Computed values

Within r2SCAN meta-GGA, the (011) facet of Ag15Mg8InGe8Se32 [P2] is found to have a surface energy σ of 0.4 J/m². La2Ni2Se [P63/mmc] was studied in r2SCAN meta-GGA (remark: the magnetic order is undecided), where its maximum local magnetic moment equals 0.33 μ_B, its μ_0M_s equals 0.04 T, its absolute value of the spin polarization at E_F equals 49 % and its energy of the lowest non-ferromagnetic order relative to the ferromagnetic state equals 1 meV per magnetic atom. Ag8CuV7F48 [C2/m] was studied in r2SCAN meta-GGA (remark: the magnetic order is undecided), where its net magnetic moment μ equals 0.0 μB/atom. Within the study of a defect (r2SCAN+rVV10, against HSE06's band edges), Sb_Te in LiCuTe [F-43m] is found to have an E_form (mid-gap Fermi level, growth conditions favoring the defect) of 0.47 eV. Within r2SCAN meta-GGA, VSeS [F-43m] is found to have a maximum local magnetic moment of 1.23 μ_B, a μ_0M_s of 0.00 T, an absolute value of the spin polarization at E_F of 0.00 % and an energy of the lowest non-ferromagnetic order relative to the ferromagnetic state of -7.7 meV per magnetic atom. The (10-10) facet of CuIr2O6 [P321] was studied in RPBE, where its O adsorption energy (RPBE) equals 2.18 eV, its ΔE_OH* (RPBE) equals 0.48 eV and its relative adsorption energy E_ad(O) − E_ad(OH) at the RPBE level equals 1.69 eV. ScCoSb [F-43m] was studied in r2SCAN meta-GGA, where its root mean square Fermi velocity equals 2.56 10⁵ m/s, its ω_p (E ∥ a) equals 3.05 eV, its ħω_p,b equals 3.05 eV and its Drude plasma frequency for E ∥ c equals 3.05 eV. Experiment gives CeSi (Pnma) a saturation moment per atom of 0.875 μB (orthorhombic FeB-type, single crystal). cerium monosilicide [Pnma] was studied in r2SCAN meta-GGA (remark: the magnetic order is undecided), where its maximum local magnetic moment equals 1.05 μ_B, its μ_0M_s equals 0.00 T, its absolute value of the spin polarization at E_F equals 0.00 % and its energy of the lowest non-ferromagnetic order relative to the ferromagnetic state equals -0.4 meV per magnetic atom. Within r2SCAN meta-GGA, ScGe4Te2 [R-3m] is found to have a net magnetic moment μ of 0.0 μB/atom. Within r2SCAN+rVV10, the (102) facet of CaHgF4 [P4/mmm] is found to have a surface energy σ of 0.8 J/m². InAlO3 [P63/mmc] was studied in HSE06 hybrid DFT, where its theoretical smallest direct gap equals 4.39 eV. Within HSE06 hybrid DFT, Sb5O6Cl3 [R-3c] is found to have a theoretical band gap E_g of 3.5 eV. The (001) facet of CoAlO3 [C2/m] (no spin) was studied in r2SCAN meta-GGA, where its surface energy σ equals 2.5 J/m². As measured, BN (zinc blende, F-43m) has a bulk modulus of 400 GPa (300 K, adiabatic, derived from elastic constants). boron nitride [R3m] was studied in r2SCAN+rVV10, where its K_0 equals 395 GPa. Nb2Mo4PdHg5C4 [P-3m1] was studied in r2SCAN meta-GGA, where its density equals 11.85 g/cm³, its cohesive energy equals 4.65 eV/atom and its electronic density of states at the Fermi level N(E_F) equals 0.46 per eV per atom. Within derived from HSE06, and from the study of a defect (r2SCAN, against HSE06's band edges, with one trapped carrier's self-interaction removed), Ga_Ge in RbSr2Y2Ge2O8(AsO4) [I41/acd] is found to have an energy separation between the dopant's acceptor level and the closer band edge of 1.84 eV.